DFT results

Ruddlesden–Popper Sr3Ti2O7 (I4/mmm, No. 139) by DFT-LDA → calculated band gap 1.93 eV [measured: optical gap 3.22 eV (taken as an indirect gap, at an unstated temperature, by photocurrent spectroscopy)]
cadmium germanium diphosphide chalcopyrite by PBE0 → calculated band gap 2.31 eV [measured: band gap 1.8 eV]
chalcopyrite copper aluminium disulphide by B3LYP → calculated band gap 3.36 eV [measured: band gap 3.46 eV]
tetragonal barium manganese arsenide (I4/mmm, No. 139), single point on the r2SCAN geometry by HSE06 hybrid DFT → calculated band gap 1.05 eV [measured: band gap 0.86 eV (single crystal, infrared transmission)]
Magnéli phase V5O9 (P-1, No. 2) by r²SCANh → calculated band gap 0.86 eV [measured: band gap 0.2 eV]
La10OSe14 (I41/acd), on the r2SCAN+rVV10 structure by HSE06 hybrid DFT → calculated band gap 2.29 eV
orthorhombic barium dibromide by HSE06 hybrid DFT → calculated band gap 5.54 eV
orthorhombic CsTmCdTe3 (cesium thulium cadmium telluride) (Cmcm, No. 63) by PBE0 (remark: 4f levels left out) → calculated band gap 2.93 eV [measured: band gap 2.01 eV (orthorhombic)]
CdSb (Pbca) by r²SCAN+D4 → calculated band gap 0.35 eV [measured: band gap 0.48 eV (orthorhombic)]
cotunnite (plumbous chloride) (Pnma, No. 62), r2SCAN+rVV10 optimized structure by G0W0 from HSE06 → calculated band gap 5.83 eV [measured: band gap 4.86 eV (orthorhombic, 5 K, from n=1 and n=2 excitons, assumed hydrogenic, exciton series)]
monoclinic molybdenum(V) fluoride (C2/m, No. 12) by B3LYP (remark: it relaxed far from the starting structure) → calculated band gap 2.81 eV
β-gallium monosulfide, r2SCAN+rVV10 optimized structure by mTASK → calculated band gap 2.86 eV [measured: band gap 2.53 eV (beta polytype, hexagonal, 300 K, photomodulated reflectance)]
Na2ZnGe2S6 (Cc) by BEEF-vdW → calculated band gap 2.29 eV [measured: band gap 3.25 eV]
rhombohedral gallium(III) fluoride (R-3c, No. 167), single point on the r2SCAN geometry by QSGW → calculated band gap 12.49 eV [measured: band gap 9.8 eV]
orthorhombic tetrapotassium hexaniobate (Pna21, No. 33) by HSE06 hybrid DFT → calculated band gap 4.39 eV [measured: band gap 3.4 eV (layered structure)]
monoclinic Cs1 La1 O12 P4 (P21, No. 4), single point on the r2SCAN geometry by LC-ωPBE → calculated band gap 12.77 eV
hexagonal As1 Br1 Hg3 S4 (P63mc, No. 186), single point on the r2SCAN geometry by r²SCANh → calculated band gap 2.36 eV [measured: band gap 2.43 eV (optical absorption)]
NaCl-type strontium monosulfide by optB88-vdW → calculated band gap 2.50 eV [measured: band gap 4.32 eV (an indirect gap, at an unstated temperature)]
cubic trieuropium tetrasulfide (I-43d, No. 220), single point on the r2SCAN geometry by HSE06 hybrid DFT → calculated band gap 0.00 eV [measured: optical gap 1.7 eV (Th3P4 type, optical absorption edge)]
B1 strontium monotelluride by PBE+D3 → calculated band gap 1.67 eV [measured: smallest direct gap 3.6 eV (optical spectroscopy)]
tetragonal Mg3 N4 Si1 Sr1 (I41/a, No. 88), single point on the r2SCAN geometry by DD-r²SCANH with spin-orbit coupling → calculated band gap 4.60 eV [measured: optical gap 3.9 eV (tetragonal, UCr4C4-type)]
α-cobaltous iodide (P-3m1, No. 164), cell and atomic positions from r²SCAN+U+rVV10 by r²SCAN0 → calculated band gap 4.00 eV
normal spinel magnesium aluminium oxide by vdW-DF2 → calculated band gap 5.11 eV
α-BIBO by r2SCAN meta-GGA → calculated band gap 4.42 eV [measured: band gap 4.55 eV (single crystal)]